Computed values

We ran PBEsol on alpha-Sn in Fd-3m (+0.75% biaxial strain in the (001) plane) and found that its density of states within about 0.2 eV of the Fermi energy is 0.076 states/eV per atom, its strain energy E_s is 0.695 meV/atom and its ⟨σ_∥⟩ (tension positive) is 0.423 GPa.
Measurements on GaAs (P63mc) find a highest zone-centre phonon of 267 cm⁻¹ (nanostructure, Raman scattering at room temperature). When wurtzite GaAs in P63mc (+3.6% uniaxial strain along [11-20]) is calculated with r²SCAN (remark: without LO-TO splitting), the top zone-centre optical mode is 263 cm⁻¹.
When delafossite CoO2Pt is calculated with PW91 (remark: doubtful), the density of states within about 0.2 eV of the Fermi energy is 0.154 states/eV per atom and the mean Fermi velocity ⟨v_F⟩ is 6.447 10⁵ m/s.
We ran PBE0 on LaYCr2O6 in R3 (at 5 GPa) and found that its calculated E_g is 5.23 eV.
We ran r²SCAN on TiCu3O4 in P2/m (at 4.5 GPa) and found that its maximum atom-resolved spin moment is 0.619 μB.
When Hg2SSe in P3m1 (-2.25% biaxial strain in the (0001) plane, other dimensions held) is calculated with Stillinger-Weber (force field), the strain energy E_s is 11.89 meV/atom and the ⟨σ_∥⟩ (tension positive) is -3.314 GPa.
When MgZnSe2 in R3m is calculated with PBEsol+D3(BJ), the average volume per atom is 23.4 Å³ per atom.
We ran PBE on Mo3NiTi2 in Cm (at 1.5 GPa) and found that its average volume per atom is 15.2 Å³ per atom.
In experiments on CsNbO3 (P21/c), the volume is 18.67 Å³/atom (diffraction). When CsNbO3 in Pm-3m is calculated with vdW-DF-cx, the average volume per atom is 13.9 Å³ per atom.
We ran PBE on MoNb2O8W in C2/m (+2.4% biaxial strain in the (100) plane, other dimensions held) and found that its density of states within about 0.4 eV of the Fermi energy is 0.465 states/eV per atom, its near-E_F spin polarization is -5.40 %, its maximum atom-resolved spin moment is 0.762 μB, its strain energy E_s is 19.57 meV/atom and its ⟨σ_∥⟩ (tension positive) is 10.61 GPa.
We ran PBEsol on MgO5Zn4 in I-4m2 (+2% biaxial strain in the (110) plane) and found that its harmonic mean of the directional hole effective masses is 0.534 m0, its strain energy E_s is 2.642 meV/atom and its ⟨σ_∥⟩ (tension positive) is 1.777 GPa.
When AlTh2 in I4/mcm is calculated with SevenNet-0 (machine-learned potential) (remark: without LO-TO splitting), the top zone-centre optical mode is 314 cm⁻¹.
When O4SiTi in C2 is calculated with PBEsol, the ΔE_f is -2.92 eV per atom.
When PtAuSi2 in P21/m is calculated with PBEsol (remark: doubtful: it includes the strain energy of another functional's geometry), the ΔE_f is -0.29 eV per atom.
When CdGeN2 in P-6m2 is calculated with rev-vdW-DF2, the crystallographic density D_x is 5.435 g/cm3, the average distance from each atom to its closest neighbor is 2.014 angstrom, the lattice constant a is 3.488 angstrom, the unit-cell parameter c is 6.177 angstrom and the avg. NN distance at the Cd site (3 neighbors) is 2.014 angstrom.
In the lab, unstrained CSi (R3m) shows a volume of 10.33 Å³/atom (diffraction). When CSi in P3m1 (+2.4% biaxial strain in the (10-10) plane) is calculated with PET-MAD-S 1.6 (machine-learned potential), the average volume per atom is 10.8 Å³ per atom.
In the lab, B6Ce (Pm-3m) shows a Debye temperature of 381 K (298 K, from elastic constants). When B6Ce in Pm-3m is calculated with LDA, the Hill-averaged Poisson ratio is 0.222, the longitudinal wave speed c_L in a polycrystal is 8.393 km/s, the S-wave velocity of the polycrystalline material is 5.018 km/s and the elastic Debye temperature θ_D is 779.3 K.
When Li6O4Zn in P42/nmc (+1.5% biaxial strain in the (001) plane, other dimensions held) is calculated with PET-OMAD-S (machine-learned potential), the softest optical mode frequency at q = 0 (negative if unstable) is 131.0 cm⁻¹.
When HfGeSiN4 in Pm is calculated with PET-OMAD-S+D3(BJ) (machine-learned potential), the ΔE_f is -0.91 eV per atom.
When AlFe2Mn in R-3m (+1% biaxial strain in the (11-20) plane) is calculated with LDA, the maximum atom-resolved spin moment is 1.993 μB, the strain energy E_s is 3.281 meV/atom and the ⟨σ_∥⟩ (tension positive) is 4.921 GPa.
Experimentally, CoFe (Pm-3m) has a saturation moment per atom of 2.5 μB (0 K). When CoFe in R-3m is calculated with PBE, the magnetic moment per atom is 1.90 Bohr magnetons per atom.
We ran r²SCAN on Al6N5P in Cm (-3% biaxial strain in the (001) plane, other dimensions held) and found that its average electron effective mass is 0.30 m0.
We ran PBE on SSn3Te2 in P-3m1 (-2% uniaxial strain along [0001]) and found that its softest optical mode frequency at q = 0 (negative if unstable) is -66.81 cm⁻¹.
We ran LDA on an isolated sheet of S2W (+1.5% biaxial strain in its plane) (remark: without LO-TO splitting) and found that its top zone-centre optical mode is 435 cm⁻¹.